PBEsol run on HfZrTi2Se8 [Pmm2] finished: V/N = 23 Å³ per atom
LDA run on AsSbSeTe2 [R3m] finished: V/N = 27 Å³ per atom
LDA run on AlGa2N3 [Cc] finished: V/N = 11 Å³ per atom
PBEsol+D3(BJ) run on Be3MgS2Te2 [R3m] finished: V/N = 20 Å³ per atom
BKS (force field) run on α-cristobalite SiO2 [P41212], +2% uniaxial strain along [110] finished: V/N = 13 Å³ per atom [expt.: unstrained SiO2 (P41212): volume 14.36 Å³/atom (301 K, diffraction)]
PBEsol run on MgGeCSe [R3m] finished: V/N = 19 Å³ per atom
PBEsol run on cubic ZnSe finished: V/N = 22 Å³ per atom [expt.: volume 22.55 Å³/atom (diffraction)]
PET-OMAD-S+D3(BJ) (machine-learned potential) run on cristobalite-type BAsO4 [I-4], +2% uniaxial strain along [110] finished: V/N = 11 Å³ per atom [expt.: unstrained BAsO4 (I-4): volume 11.26 Å³/atom (diffraction)]
PET-MAD-S 1.6+D3(BJ) (machine-learned potential) run on ordered Sn0.5Si0.5C [P3m1], -2% uniaxial strain along [0001] finished: V/N = 13 Å³ per atom
r2SCAN run on Ni2GeSi [Pmm2], -1% uniaxial strain along [100] finished: V/N = 12 Å³ per atom
PBEsol run on ordered Pt2Ge0.25Si0.75 [P2/m], -0.5% biaxial strain in the (001) plane finished: V/N = 15 Å³ per atom
PBEsol run on YAg3B [Pm-3m] finished: V/N = 17 Å³ per atom
r2SCAN run on WAl [P4/mmm] finished: V/N = 15 Å³ per atom
PBE run on ζ-Mn2N [Pbcn] finished: V/N = 10 Å³ per atom
r2SCAN run on ordered Ga0.5Al0.5As [P3m1], +1.2% biaxial strain in the (0001) plane finished: V/N = 23 Å³ per atom
PBE run on ordered Zr0.75Ti0.25O2 [I-42m], -1% biaxial strain in the (001) plane finished: V/N = 11 Å³ per atom